InBa3As3 [#62]; HSE06; calculated band gap 1.05 eV
CoMnP2 [#26]; r²SCAN; calculated band gap 0.00 eV
Nb6LiCl19 [#51]; HSE06; calculated band gap 1.68 eV
TaYBa2O6 [#87]; G0W0 with spin-orbit coupling; calculated band gap 5.52 eV [experiment: TaYBa2O6 (Fm-3m): band gap 4.6 eV (powder, diffuse reflectance)]
anticotunnite Na2S; HSE06; calculated band gap 3.28 eV
In3AgSb2Te2 [#5]; HSE06; calculated band gap 0.51 eV
ordered PbHf0.5Zr0.5O3 [#8]; r²SCAN; calculated band gap 3.12 eV
AgAlTe2 [I-42d]; HSE06; calculated band gap 2.12 eV [experiment: band gap 2.27 eV (300 K, room-temperature measurement quoted from Tell et al.)]
Ga5AgS8 [#111]; HSE06; calculated band gap 2.33 eV
Al7YN8 [#8]; HSE06; calculated band gap 4.53 eV
CdAsP [#24]; r2SCANh; calculated band gap 1.29 eV
ordered Hg0.4Cd0.4Zn0.2Se [#119]; r2SCAN+rVV10; calculated band gap 0.28 eV
ZnCu2SiS4 [#31]; HSE06; calculated band gap 2.64 eV [experiment: optical gap 3.25 eV (orthorhombic wurtz-stannite, optical band edge)]
Mg6GeO8 [#225]; QSGW; calculated band gap 9.07 eV
NbAlO4 [#12]; r²SCAN; calculated band gap 2.19 eV
Na2IrF6 [P-31m]; HSE06; calculated band gap 2.20 eV